Computed values

In the lab, In6Se7 (P21/m) shows a = 9.433, b = 4.068 Å (300 K, powder X-ray diffraction, on the paper's own axes).
Task: estimate the r²SCAN result for In6Se7 (P21/m) ([100] axis strained uniaxially by -2%).
Answer: lattice constant a 9.334 Å, lattice constant b 4.112 Å, lattice constant c 18.04 Å, density 6.059 g/cm³, mean distance to the nearest neighbour 2.724 Å and shortest distance from Se to its first shell of neighbours 2.649 Å

Q: What does GGA-PBE give for HfZrIr6B (P4mm)?
A: The lattice constant a is 4.099 Å, the lattice constant c is 8.002 Å, the density is 17.71 g/cm³ and the mean distance to the nearest neighbour is 2.389 Å.

Q: What does GGA-PBE give for HfSnGe2O8 (I-4m2)?
A: The lattice constant a is 6.720 Å, the lattice constant c is 6.375 Å, the density is 6.580 g/cm³ and the mean distance to the nearest neighbour is 1.837 Å.

Task: estimate the GGA-PBE result for ordered Cs1.5Rb1.5OBr (Fmmm) ((001) in-plane biaxial strain of -1.5%).
Answer: lattice constant a 10.99 Å, lattice constant b 11.31 Å, lattice constant c 11.87 Å, density 3.810 g/cm³, mean distance to the nearest neighbour 3.048 Å and shortest distance from Br to its first shell of neighbours 3.944 Å

Q: What does GGA-PBEsol give for C5SnN8 (I-4) (at 3 GPa)?
A: The lattice constant a is 6.561 Å, the lattice constant c is 5.551 Å, the density is 4.043 g/cm³, the mean distance to the nearest neighbour is 1.386 Å, the shortest distance from Sn to its first shell of neighbours is 2.043 Å and the longest distance from Sn to its first shell of neighbours is 2.043 Å.

Q: What does GGA-PBEsol give for ordered Sr0.5Ca0.5RuO3 (Imm2)?
A: The lattice constant a is 5.460 Å, the lattice constant b is 7.696 Å, the lattice constant c is 5.533 Å, the density is 6.083 g/cm³, the mean distance to the nearest neighbour is 2.052 Å and the shortest distance from O to its first shell of neighbours is 1.965 Å.

As measured, BaI2 (P-62m) has a = 9.147, c = 5.173 Å (anti-Fe2P type, powder, high-pressure form). As measured, BaI2 (orthorhombic, Pnma) has a density of 5.15 g/cm³ (298 K).
Q: What does r2SCAN+D3(BJ) give for BaI2 (P-62m)?
A: The lattice constant a is 9.167 Å, the lattice constant c is 5.162 Å, the density is 5.187 g/cm³, the mean distance to the nearest neighbour is 3.554 Å and the shortest distance from Ba to another atom is 3.459 Å.

Task: estimate the GGA-PBE result for Pd5Hg (P3m1).
Answer: lattice constant a 2.880 Å, lattice constant c 27.25 Å, density 12.43 g/cm³, mean distance to the nearest neighbour 2.797 Å, shortest distance from Hg to its first shell of neighbours 2.880 Å and longest distance from Hg to its first shell of neighbours 2.891 Å

Task: estimate the PBE+U result for AgMnMo2O8 (P2/c).
Answer: lattice constant a 10.08 Å, lattice constant b 5.916 Å, lattice constant c 4.980 Å and β of the conventional cell 91.00 °

As measured, Ge2N2O (Cmc21) has a = 9.312, b = 5.755, c = 5.105 Å (diffraction, on the paper's own axes).
Task: estimate the GGA-PBEsol result for Ge2N2O (Cmc21) ((001) in-plane biaxial strain of -0.5%).
Answer: lattice constant a 9.299 Å, lattice constant b 5.756 Å, lattice constant c 5.133 Å, density 4.576 g/cm³, mean distance to the nearest neighbour 1.790 Å and shortest distance from O to its first shell of neighbours 1.766 Å

Task: estimate the GGA-PBEsol result for ordered Sn0.5Si0.5O2 (P21/c) (under 7.5 GPa).
Answer: lattice constant a 5.203 Å, lattice constant b 4.510 Å, lattice constant c 5.214 Å, density 6.124 g/cm³, mean distance to the nearest neighbour 1.806 Å and shortest distance from Si to its first shell of neighbours 1.731 Å

Q: What does r2SCAN+D3(BJ) give for W3MoS6Te2 (Pm) (-0.75% biaxial strain in the (001) plane)?
A: The lattice constant a is 5.565 Å, the lattice constant b is 3.235 Å, the lattice constant c is 13.19 Å, the density is 7.666 g/cm³, the mean distance to the nearest neighbour is 2.446 Å and the shortest distance from Mo to its first shell of neighbours is 2.400 Å.

Q: What does GGA-PBEsol give for RuCoNi (Cm) ((100) in-plane biaxial strain of -1.2%)?
A: The lattice constant a is 11.10 Å, the lattice constant b is 2.515 Å, the lattice constant c is 4.994 Å, the density is 10.68 g/cm³, the mean distance to the nearest neighbour is 2.464 Å and the shortest distance from Ni to its first shell of neighbours is 2.457 Å.

Q: What does GGA-PBE give for NaLiCu2O4 (P-1)?
A: The lattice constant a is 3.441 Å, the lattice constant b is 5.173 Å, the lattice constant c is 5.248 Å, the density is 4.160 g/cm³, the mean distance to the nearest neighbour is 1.946 Å and the shortest distance from Li to its first shell of neighbours is 2.138 Å.

Experiment gives unstrained Nb4N3 (γ, I4/mmm) a = 4.386, c = 8.683 Å. Experiment gives unstrained NbN0.75 (alloy, γ, I4/mmm) a density of 8.32 g/cm³ (pycnometric).
Task: estimate the GGA-PBE result for tetragonal Nb4N3 ((110) in-plane biaxial strain of +1.5%).
Answer: lattice constant a 4.408 Å, lattice constant c 8.781 Å, density 8.054 g/cm³, mean distance to the nearest neighbour 2.199 Å, shortest distance from N to its first shell of neighbours 2.195 Å and longest distance from N to its first shell of neighbours 2.214 Å

Task: estimate the GGA-PBEsol result for ordered Zr0.5Ti0.5Si (Pmc21).
Answer: lattice constant a 3.698 Å, lattice constant b 5.136 Å, lattice constant c 6.737 Å, density 5.067 g/cm³ and mean distance to the nearest neighbour 2.527 Å

Experiment gives Sc2O3 (C2/m) a density of 4.163 g/cm³ (monoclinic).
Q: What does GGA-PBEsol give for B-type Sc2O3?
A: The lattice constant a is 13.18 Å, the lattice constant b is 3.185 Å, the lattice constant c is 7.976 Å, the density is 4.177 g/cm³, the mean distance to the nearest neighbour is 2.067 Å and the β of the conventional cell is 100.6 °.

Q: What does r²SCAN give for ZrSiC2 (R3m) ([0001] axis strained uniaxially by +1.5%)?
A: The lattice constant a is 3.296 Å, the lattice constant c is 17.15 Å, the density is 4.423 g/cm³, the mean distance to the nearest neighbour is 1.983 Å, the shortest distance from Zr to its first shell of neighbours is 2.122 Å and the longest distance from Zr to its first shell of neighbours is 2.285 Å.

Task: estimate the GGA-PBE result for InVC2 (P3m1).
Answer: lattice constant a 3.507 Å, lattice constant c 10.54 Å, density 5.614 g/cm³, mean distance to the nearest neighbour 1.997 Å, shortest distance from C to its first shell of neighbours 1.830 Å and longest distance from C to its first shell of neighbours 2.218 Å

Task: estimate the GGA-PBEsol result for ordered AlAs0.5Sb0.5 (P-4m2) ((001) in-plane biaxial strain of +3%).
Answer: lattice constant a 4.311 Å, lattice constant c 5.733 Å, density 3.906 g/cm³, mean distance to the nearest neighbour 2.560 Å, shortest distance from Sb to its first shell of neighbours 2.650 Å and longest distance from Sb to its first shell of neighbours 2.650 Å

In experiments on unstrained ZrAl (Cmcm), the density is 5.02 g/cm³ (X-ray density, Guinier X-ray diffraction).
Task: estimate the r²SCAN result for ZrAl (P4/mmm) ([001] axis strained uniaxially by +0.8%).
Answer: lattice constant a 3.030 Å, lattice constant c 4.198 Å, density 5.094 g/cm³, mean distance to the nearest neighbour 2.999 Å, shortest distance from Zr to its first shell of neighbours 2.999 Å and longest distance from Zr to its first shell of neighbours 3.030 Å

Q: What does GGA-PBE give for BaLaRu2O6 (Fm-3m)?
A: The lattice constant a is 8.022 Å, the density is 7.390 g/cm³ and the mean distance to the nearest neighbour is 2.172 Å.

Task: estimate the PBE+U result for Ba5TbV4O15 (P1).
Answer: lattice constant a 5.767 Å, lattice constant b 5.800 Å and lattice constant c 12.32 Å

Q: What does PBE+U give for Na6Mn2O7 (Pc)?
A: The lattice constant a is 5.905 Å, the lattice constant b is 8.606 Å, the lattice constant c is 10.05 Å and the β of the conventional cell is 121.3 °.

Task: estimate the GGA-PBE result for Mg2Zn3S5 (R3m).
Answer: lattice constant a 3.919 Å, lattice constant c 48.15 Å, density 3.152 g/cm³ and mean distance to the nearest neighbour 2.378 Å

Task: estimate the GGA-PBE result for Mn3IrN (P-4m2).
Answer: lattice constant a 3.865 Å, lattice constant c 3.858 Å, density 10.69 g/cm³ and mean distance to the nearest neighbour 2.076 Å

Q: What does GGA-PBEsol give for K2MgHfO4 (C2/m) ([001] axis strained uniaxially by +2%)?
A: The lattice constant a is 12.19 Å, the lattice constant b is 3.180 Å, the lattice constant c is 5.643 Å, the density is 5.296 g/cm³, the mean distance to the nearest neighbour is 2.244 Å and the shortest distance from K to its first shell of neighbours is 2.662 Å.

Task: estimate the GGA-PBEsol result for ordered Na0.5Li0.5NbO3 (R3) ((0001) in-plane biaxial strain of +1%).
Answer: lattice constant a 5.389 Å, lattice constant c 13.72 Å, density 4.501 g/cm³, mean distance to the nearest neighbour 1.962 Å, shortest distance from Na to its first shell of neighbours 2.326 Å and longest distance from Na to its first shell of neighbours 2.521 Å

In the lab, KZnAs (P63/mmc) shows a = 4.23, c = 10.234 Å (diffraction).
Task: estimate the GGA-PBEsol result for KZnAs (P63/mmc).
Answer: lattice constant a 4.198 Å, lattice constant c 10.18 Å, density 3.833 g/cm³ and mean distance to the nearest neighbour 2.788 Å

Task: estimate the PBE+U result for Pb5V4SnO15 (Cm).
Answer: lattice constant a 11.37 Å, lattice constant b 5.443 Å, lattice constant c 11.97 Å and β of the conventional cell 94.00 °

Task: estimate the GGA-PBEsol result for Ga3ScO6 (Cm) (-3.6% biaxial strain in the (001) plane).
Answer: lattice constant a 12.09 Å, lattice constant b 2.997 Å, lattice constant c 6.049 Å, density 5.453 g/cm³, mean distance to the nearest neighbour 1.868 Å and shortest distance from Ga to its first shell of neighbours 1.832 Å

Task: estimate the GGA-PBE result for IrCo2 (C2/c) ((001) in-plane biaxial strain of -0.75%).
Answer: lattice constant a 7.706 Å, lattice constant b 4.480 Å, lattice constant c 4.919 Å, density 14.23 g/cm³, mean distance to the nearest neighbour 2.552 Å and shortest distance from Co to its first shell of neighbours 2.551 Å